{"compound": "NiInSn", "space_group": "F-43m", "method": "PBEsol", "remark": "without LO-TO splitting", "highest Γ-point phonon frequency [1/cm]": 181}
{"compound": "triclinic HgGa2Te2Se2", "space_group": "P1", "method": "PBEsol", "electron effective mass m* [mₑ]": 0.09}
{"compound": "YGaO3", "space_group": "Pm-3m", "method": "rSCAN", "ΔH_f [eV/atom]": -2.72}
{"compound": "Au4Pb", "space_group": "I4/mmm", "method": "r2SCAN+rVV10", "DOS within ~0.2 eV of E_F [states/eV per atom]": 0.313}
{"compound": "Ga2Al2NP3", "space_group": "Cm", "method": "GFN1-xTB (tight binding)", "G_VRH [GPa]": 38.68, "modulus of elasticity (Hill average) [GPa]": 98.36, "Voigt-Reuss-Hill Poisson ratio ν_VRH": 0.272, "empirical Vickers hardness estimate [GPa]": 5.840, "polycrystalline P-wave velocity [km/s]": 6.202, "polycrystalline shear wave velocity [km/s]": 3.473}
{"compound": "In2BiP", "space_group": "P-4m2", "method": "r²SCAN", "bulk modulus B [GPa]": 48}
{"compound": "Ti4AlGeC2", "space_group": "P-6m2", "method": "LDA", "remark": "doubtful: it includes the strain energy of another functional's geometry", "ΔH_f [eV/atom]": -0.84}
{"compound": "La2Pt3ZnSn4", "space_group": "P-4m2", "system": "+1.5% biaxial strain in the (001) plane", "method": "r²SCAN", "remark": "doubtful", "energy relative to the unstrained structure [meV per atom]": 3.180}
{"compound": "Pb4Hg2Se3Te3", "space_group": "Cm", "system": "at 1.5 GPa", "method": "PBEsol", "mean atomic volume [Å³ per atom]": 28.0}
{"compound": "PdZnO2", "space_group": "R-3m", "system": "+5.4% shear strain between [1-100] and [0001]", "method": "SCAN+rVV10", "DOS within ~0.2 eV of E_F [states/eV per atom]": 0.660, "mean Fermi speed [10⁵ m/s]": 3.802}
{"compound": "cubic Cr4AgZnSe8", "space_group": "F-43m", "method": "TPSS", "remark": "doubtful: it includes the strain energy of another functional's geometry", "ΔH_f [eV/atom]": -0.52}
{"compound": "akimotoite (MgSiO3)", "method": "PET-OMAD-S+D3(BJ) (machine-learned potential)", "mean atomic volume [Å³ per atom]": 8.7, "measured": "volume 8.75 Å³/atom (diffraction)"}
{"compound": "tetragonal Y2InGa", "space_group": "P4/mmm", "method": "HSE06", "remark": "doubtful: it relaxed to a cell whose proportions differ from the given one's by over 8%", "DOS within ~0.2 eV of E_F [states/eV per atom]": 0.441, "mean Fermi speed [10⁵ m/s]": 4.703}
{"compound": "tetragonal YIn2AlN4", "space_group": "I4/mmm", "method": "MACE-MPA-0 (machine-learned potential)", "single-crystal elastic constant C44 [GPa]": 113.7, "Voigt-Reuss-Hill Poisson ratio ν_VRH": 0.272, "polycrystalline P-wave velocity [km/s]": 6.704, "polycrystalline shear wave velocity [km/s]": 3.753, "Debye temperature Θ_D from the average sound velocity [K]": 536.0}
{"compound": "orthorhombic MnAlSi", "space_group": "Pnma", "method": "PBEsol", "ΔH_f [eV/atom]": -0.44}
{"compound": "IrCu3Al4", "space_group": "Cmmm", "method": "MACE-MPA-0 (machine-learned potential)", "G_VRH [GPa]": 43.72, "modulus of elasticity (Hill average) [GPa]": 119.6, "Voigt-Reuss-Hill Poisson ratio ν_VRH": 0.368, "polycrystalline P-wave velocity [km/s]": 5.228, "polycrystalline shear wave velocity [km/s]": 2.386, "Debye temperature Θ_D from the average sound velocity [K]": 338.2}